At the SevenNet-l3i5 (machine-learned potential) level, tetragonal CaCuSe2 in P4/mmm shows a volume per atom of 23.2 Å^3/atom. Experimentally, SZn (F-43m) has a volume of 19.78 Å³/atom (diffraction). At the PBE level, zinc-blende SZn in F-43m shows a volume per atom of 20.1 Å^3/atom. Experiment gives CuTi (P4/mmm) a volume of 14.08 Å³/atom (diffraction). According to MACE-MPA-0 (machine-learned potential), delta-CuTi has a volume per atom of 14.4 Å^3/atom. When unstrained AlLaO3 (R-3c) is measured, the volume is 10.85 Å³/atom (diffraction). According to PBEsol, rhombohedral AlLaO3 (+1% equibiaxial strain in (0001)) has a volume per atom of 11.0 Å^3/atom. In the lab, TiRu (Pm-3m) shows a volume of 14.42 Å³/atom (diffraction). At the PET-OMAD-S (machine-learned potential) level, B2 TiRu in Pm-3m shows a volume per atom of 14.1 Å^3/atom. Measurements on CdF2 (Fm-3m) at ambient pressure find a volume of 13.03 Å³/atom (diffraction). At the r2SCAN level, fluorite CdF2 (at p = 9 GPa) shows a volume per atom of 12.2 Å^3/atom. When unstrained BrNa (Fm-3m) is measured, the volume is 26.65 Å³/atom (305 K, diffraction). According to PBEsol, rock-salt BrNa in Fm-3m (+2% equibiaxial strain in (111)) has a volume per atom of 26.4 Å^3/atom. According to AM05, tetragonal CSiW in I4mm has a volume per atom of 11.6 Å^3/atom. As measured, unstrained KLaS2 (R-3m) has a volume of 28.79 Å³/atom (300 K, diffraction). According to PBEsol, KLaS2 in R-3m (+4.5% biaxial strain in the (0001) plane) has a volume per atom of 29.6 Å^3/atom. Measurements on SbV3 (Pm-3n) find a volume of 15.07 Å³/atom (diffraction). At the SevenNet-0 (machine-learned potential) level, A15 SbV3 in Pm-3n shows a volume per atom of 15.0 Å^3/atom. As measured, IrO2 (P42/mnm) has a volume of 10.68 Å³/atom (diffraction). At the PBE level, IrO2 in P42/mnm shows a volume per atom of 10.8 Å^3/atom. According to r2SCAN, BaBi3 in Pm-3m has a volume per atom of 34.3 Å^3/atom. Experimentally, unstrained B (R-3m) has a volume of 7.32 Å³/atom (diffraction). At the optB86b-vdW level, alpha-rhombohedral B (-1% equibiaxial strain in (0001)) shows a volume per atom of 7.1 Å^3/atom. At the PBEsol level, trigonal CHfNNb in P3m1 shows a volume per atom of 11.2 Å^3/atom. At the PBE+D4 level, cubic As4BGa3 in P-43m shows a volume per atom of 20.2 Å^3/atom. When ZnTe (F-43m) is measured, the volume is 28.22 Å³/atom (diffraction). At the PET-OMat-S (machine-learned potential) level, ZnTe in F-43m shows a volume per atom of 29.5 Å^3/atom. According to SevenNet-0 (machine-learned potential), tetragonal CHfNTi in P4/mmm has a volume per atom of 11.1 Å^3/atom. When GaP (F-43m) is measured, the volume is 20.24 Å³/atom (diffraction). According to PET-MAD-S 1.6 (machine-learned potential), 3C-GaP has a volume per atom of 20.2 Å^3/atom. At the r2SCAN level, tetragonal ordered Mg0.5Zn0.5O in P4/mmm shows a volume per atom of 9.5 Å^3/atom. At the PBE level, tetragonal ordered Zr0.5Ti0.5N in P4/nmm ((2+2) SL) shows a volume per atom of 11.0 Å^3/atom. According to Tersoff (force field), orthorhombic ordered Si0.5Ge0.5 in Pmma (-0.5% equibiaxial strain in (001)) has a volume per atom of 21.2 Å^3/atom. At the WC level, cubic K3P in Fm-3m shows a volume per atom of 30.1 Å^3/atom. When BNi (Cmcm) is measured, the volume is 8.02 Å³/atom (diffraction). According to r2SCAN, CrB-type BNi has a volume per atom of 7.9 Å^3/atom. At the r2SCAN level, cubic CN3Ti4 in Pm-3m shows a volume per atom of 9.6 Å^3/atom.